First-principles data

Formula; Symmetry; Functional; Volume [Å³/atom]; measured
Mn2O9Rb2Se2; No. 160; r2SCAN+U; 15; -
AsNiSc; No. 216; PBE; 17; -
La3Bi5Se12; Cm; r2SCAN+rVV10; 31; -
AuI2; No. 14; r2SCAN+rVV10; 33; -
Ba2Si3Zn; No. 69; r2SCAN; 26; -
Ag2CO3; Pm; r2SCAN; 13; Ag2CO3 (P21/m): volume = 12.57 Å³/atom (diffraction)
Ag4ClO4V; No. 129; r2SCAN; 18; -
Au2Bi7U; No. 164; r2SCAN; 33; -
NiAs-type AsTi; No. 194; PBE; 18; -
AgLuO2; No. 194; HSE06; 16; -
Be2F6V; No. 2; r2SCAN+U; 12; -
CuMg3O4; No. 12; r2SCAN; 9; -
AsErPt; No. 186; PBE; 20; -
Br2CLa2; No. 164; rev-vdW-DF2; 28; -
BiO2; No. 15; r2SCAN; 14; volume = 13.98 Å³/atom (diffraction)
Ca2CoMnSi2; No. 129; r2SCAN; 19; -
CsF2OTl; No. 12; HSE06; 24; -
LuVGe; I4/mmm; r2SCAN; 18; -
BaFe3KMnO7; No. 173; r2SCAN+U; 13; -
BaBe2N2; I4/mcm; HSE06; 13; -
Mg2N3Nb; No. 36; HSE06; 13; -
CdHgK; No. 44; r2SCAN; 31; -
CuS; F-43m; r2SCAN+rVV10; 17; CuS (P63/mmc): volume = 17.04 Å³/atom (diffraction)
FeLiO4Si; No. 7; r2SCAN+U; 12; -
Rh2Sn; No. 62; PBE; 16; volume = 15.94 Å³/atom (diffraction)
CdInAsS; P3m1; r2SCAN; 27; -
AsHfPr; No. 129; r2SCAN+rVV10; 24; -
InLa3; No. 59; r2SCAN; 33; InLa3 (Pm-3m): volume = 32.88 Å³/atom (diffraction)
Tl3CdSbO4; P-1; r2SCAN+rVV10; 20; -
AuRb4Sn3Tl; No. 9; PBE; 41; -
Al2RaTe4; No. 125; r2SCAN+rVV10; 36; -
Ba2Cu2CdS4; P-4m2; r2SCAN; 22; -